DFT results

| Crystal | Symmetry | Case | observed | Method | Remark | Result |
|---|---|---|---|---|---|---|
| CuInPt2 | Fm-3m, no. 225 | - | - | BEEF-vdW | doubtful: the cell is unstable against strain in DFT | elastic constant C11 103.4 GPa; elastic constant C12 170.7 GPa; elastic constant C44 65.49 GPa |
| HfS6TiZr | P312, no. 149 | - | - | optB88-vdW | - | energy of formation -1.77 eV/atom |
| PtS | P42/m | +1.5% biaxial strain in the (001) plane | unstrained PtS (P42/mmc): volume 18.36 Å³/atom (diffraction) | GFN1-xTB (tight binding) | - | volume 18.0 Å³/atom |
| CuAl2-type Ta2Ni | I4/mcm | +3% biaxial strain in the (001) plane | unstrained Ta2Ni (I4/mcm): volume 15.69 Å³/atom (diffraction) | PET-MAD-S 1.6 (machine-learned potential) | - | volume 16.0 Å³/atom |